Calculated properties

Within r2SCAN, SrPbSi2O6 (P4/mmm) (remark: doubtful: it includes the strain energy of another functional's geometry) is found to have a heat of formation of -2.54 eV per atom.
trigonal Na2Mn2Ag3O6 (P-31m, No. 162) was studied in r2SCAN, where its net magnetization equals 0.54 μB per atom.
monoclinic titanium trisulfide (P21/m, No. 11) ((001) in-plane biaxial strain of -1.5%) was studied in GFN1-xTB (tight binding), where its mean atomic volume equals 15.9 Å^3/atom. Experiment gives unstrained TiS3 (P21/m) a volume of 18.12 Å³/atom (293 K, diffraction).
trigonal MgCdZn2S4 (P3m1, No. 156) (+1.5% strain applied along the [0001] axis) was studied in MACE-MPA-0 (machine-learned potential), where its E(ε) − E(0) equals 1.415 meV atom⁻¹ and its uniaxial stress (tension positive) equals 1.356 GPa.
Within PBEsol, monoclinic ordered NiGe0.5Si0.5 (P21, No. 4) ((001) in-plane biaxial strain of +0.5%) is found to have a longest Si–neighbour distance in the first coordination sphere of 2.887 angstrom and a (001) out-of-plane strain of -0.720 %.
Within PBE, monoclinic GePdNi2Si4 (Pm, No. 6) (using the PtPdNi2Si4 cell parameters) is found to have an electronic density of states near the Fermi level (within about 0.2 eV) of 0.396 states/eV per atom.
CsBa2AsBr2 (P-6m2) (+1.5% biaxial strain in the (0001) plane) was studied in r2SCAN, where its lowest Γ-point phonon frequency excluding acoustic modes (imaginary reported as negative) equals 31.45 cm⁻¹ and its ε_∞ (isotropic average) equals 4.333.
Within HSE06, orthorhombic ordered Sn0.5Ge0.5O (Pmn21, No. 31) is found to have a calculated energy gap of 2.09 eV.
A two-dimensional structure of In6SSe2Te6 was studied in PBE+D3(BJ), where its electronic density of states near the Fermi level (within about 0.2 eV) equals 0.357 states/eV per atom.
Within PET-MAD-S 1.6 (machine-learned potential), W4Mo (Fmmm) (-0.5% biaxial strain in the (100) plane) is found to have an E(ε) − E(0) of 1.044 meV atom⁻¹ and an average in-plane stress (σ_xx + σ_yy)/2 (tensile > 0) of -2.161 GPa.
tetragonal SrFe9Ge4 (I4/mcm, No. 140) was studied in PBE, where its maximum site-projected spin moment equals 2.150 μ_B.
Within r2SCAN, orthorhombic Ba2SrTi3O9 (Cmmm, No. 65) ((001) plane strained biaxially by +2%, remaining dimensions unchanged) (remark: doubtful) is found to have a directional harmonic mean hole mass ⟨1/m_h*⟩⁻¹ of 1.229 m₀ and an E(ε) − E(0) of 12.01 meV atom⁻¹.